compound	symmetry	experiment	theory	V/N [Å³ per atom]
layered caesium antimony iodide	-	volume 45.73 Å³/atom (diffraction)	PBE+D3	45.3
siderite (FeCO3)	R-3c	volume 9.75 Å³/atom (diffraction)	RPBE	10.5
CrCl3	C2/m	CrCl3 (P3212): volume 22.60 Å³/atom (diffraction)	DFT (PBEsol)	23.5
alpha-bismuth sesquioxide	-	volume 16.51 Å³/atom (diffraction)	vdW-DF-cx	16.3